{"compound": "CoZr2Ge", "space_group": "P2_1/m", "system": "-0.5% biaxial strain in the (010) plane", "method": "PET-OMat-S (machine-learned potential)", "V/N [Å³ per atom]": 17.9}
{"compound": "Cu3Sr2O5", "space_group": "Cmmm", "system": "+2% biaxial strain in the (010) plane", "method": "DFT-PBEsol", "V/N [Å³ per atom]": 13.3}
{"compound": "NbTlLi2O4", "space_group": "I-42m", "method": "DFT-r2SCAN", "V/N [Å³ per atom]": 14.1}
{"compound": "RbCs3OI2", "space_group": "Immm", "system": "+2% biaxial strain in the (001) plane", "method": "DFT-PBEsol", "V/N [Å³ per atom]": 44.7}
{"compound": "COTe", "space_group": "R3m", "method": "rev-vdW-DF2", "V/N [Å³ per atom]": 27.1}
{"compound": "Ba2YZrO6", "space_group": "C2/m", "system": "+2.25% biaxial strain in the (010) plane", "method": "MACE-MPA-0 (machine-learned potential)", "V/N [Å³ per atom]": 16.8}
{"compound": "C3ClN", "space_group": "P2_1/m", "method": "rev-vdW-DF2", "V/N [Å³ per atom]": 17.3}
{"compound": "alpha-cristobalite SiO2", "space_group": "P41212", "measured": "volume = 14.27 Å³/atom (296 K, diffraction)", "method": "rSCAN", "V/N [Å³ per atom]": 14.3}